| formula | space group | case | functional | remark | ionization energy [eV] | measured |
|---|---|---|---|---|---|---|
| orthorhombic H4MoN2Si | Amm2 | two-dimensional (2D) nanosheet, 1 layer | HSE06@PBE | - | 7.00 | - |
| HfSSe | - | two-dimensional (2D) nanosheet, under +2.4% of biaxial strain in its plane | HSE03 | doubtful | 6.44 | - |
| rhombohedral AsGa4P2Sb(11-20) surface | R3m | 6.0 Å film | PBEsol | - | 5.08 | - |
| trigonal AsIn2Sb(11-20) surface | P3m1 | 8.9 Å film | LDA | - | 5.04 | - |
| rhombohedral InTe | R3m | two-dimensional (2D) nanosheet, 2 layers | HSE06@PBE | - | 5.24 | - |
| rhombohedral Sb2Te3 | R-3m | two-dimensional (2D) nanosheet, 1 layer | PBE+D3(BJ) | - | 4.89 | - |
| cubic InP(110) surface | F-43m | 6.2 Å film | HSE06@PBE | - | 5.59 | ionisation energy 5.69 eV ((110) face, photoelectric threshold) |
| rhombohedral GaInS2 | R3m | two-dimensional (2D) nanosheet, 4 layers | HSE06@PBE | doubtful | 6.65 | - |